DFT results

Q: What does r2SCAN+SOC give for a (110)-oriented Ta₅W₄Cu surface (space group P4/mmm, tetragonal) (6.8 Å thick film)?
A: The WF is 4.87 eV.

Q: What does HSE06 give for a (11-20)-oriented KRhF₆ surface (space group R-3m, rhombohedral) (3.8 Å thick film)?
A: The largest atomic spin magnetic moment is 1.373 μB.

Measurements on CuGa0.5Cr0.5O2 (alloy, rhombohedral delafossite, R-3m) find a band gap of 2.79 eV (film, 300 K, UV-Vis transmittance).
Task: estimate the HSEsol result for a Zn atom occupying a Cu lattice site (Zn_Cu) in Cu₂CrGaO₄ (space group C2/m, monoclinic) (1 of 8 replaced).
Answer: calculated largest energy gap near the Fermi level 1.693 eV, calculated highest occupied to lowest unoccupied eigenvalue gap 0.781 eV, total spin magnetic moment of the cell 1 μB and largest atomic spin magnetic moment 2.592 μB

Task: estimate the PBEsol result for a (010) film of Mg₃Ga₂Al (film thickness ca. 7 Å, Miller indices {001} in the underlying tetragonal lattice, Cd substitution at the outermost Mg positions) (remark: doubtful).
Answer: WF 4.24 eV